Computed values

[PBEsol] BaTiO3 (P4mm), on the lattice of PbTiO3: calculated Eg (direct) = 2.711 eV [measured: unstrained BaTiO3 (tetragonal, P4mm): smallest direct gap = 3.05 eV (single crystal, 298 K, from k^2 extrapolation, optical absorption edge)]
[HSE06] BaSrZr2O6 (Amm2): calculated Eg (direct) = 5.188 eV
[B3LYP] InScN2 (P3m1): calculated Eg (direct) = 2.938 eV
[HSEsol] HfSSe, sheet: calculated Eg (direct) = 1.436 eV
[revTPSS] MgZnO2 (R-3m): calculated Eg (direct) = 2.959 eV [measured: MgZnO2 (alloy, P63mc): band gap = 4.5 eV (film)]
[PBEsol] Hf2N2S (P-3m1): calculated Eg (direct) = 1.882 eV
[PBEsol] NaHF2 (R-3m): calculated Eg (direct) = 7.077 eV
[HSE06@PBE] Sr3Zr2HfO9 (P-3m1): calculated Eg (direct) = 5.518 eV